DFT results

Within optB86b-vdW, C4Mo3Ti in #65 is found to have an electronic DOS in a window of about ±0.2 eV centered on the Fermi energy of 0.516 states/eV per atom.

AuZr3 in #123 was studied in DFT (LDA), where its cell volume per atom equals 20.2 Å3/atom. Measurements on AuZr3 (Pm-3n) find a volume of 20.64 Å³/atom (diffraction).

Within HSE06+D3(BJ), AsIMgSr in #166 is found to have a calculated band-gap energy of 2.40 eV.

barium calcium tungsten oxide in #12 (+2% uniaxial strain along [001], other dimensions held) was studied in DFT (r2SCAN), where its minimum optical phonon frequency ω_min at the Γ point (imaginary modes negative) equals 37.24 cm^-1, its average high-frequency dielectric constant equals 4.153 and its zero-frequency electronic refractive index (directional average) equals 2.038.

Within SevenNet-0 (machine-learned potential), ScInN in R-3m (remark: without LO-TO splitting) is found to have a highest-frequency Γ mode without LO–TO splitting of 572 cm^-1.

Within DFT-PBEsol, Au2HPS4 in #1 is found to have an average high-frequency dielectric constant of 6.381 and a zero-frequency electronic refractive index (directional average) of 2.526.

trimagnesium diantimonide in #164 (+1.5% uniaxial strain along [0001]) was studied in DFT (r2SCAN), where its E_strain equals 1.430 meV per atom and its longitudinal stress in uniaxial tension (+) or compression (−) equals 1.170 GPa.

Al3NiRh in #63 was studied in TPSS (remark: doubtful: it includes the strain energy of another functional's geometry), where its formation energy equals -0.67 eV per atom.

Within revM11, ordered Si0.5Ge0.5 in #51 (+4.5% biaxial strain in the (010) plane, other dimensions held) (remark: doubtful: the step to a band edge, which was taken from another method's bands, may not hold here) is found to have a calculated direct band gap of 4.699 eV.

Within DFT-PBEsol, strontium dialuminate in #15 (+1% biaxial strain in the (001) plane) is found to have an E_strain of 1.565 meV per atom and an average in-plane normal stress (+ tensile, − compressive) of 1.889 GPa.

ordered Hg0.25Cd0.75O in #47 (+3% uniaxial strain along [010]) was studied in BEEF-vdW (remark: without LO-TO splitting), where its highest-frequency Γ mode without LO–TO splitting equals 381 cm^-1.

As2GaIn3N2 in #8 (-1% biaxial strain in the (010) plane) was studied in GAM, where its cell volume per atom equals 21.2 Å3/atom.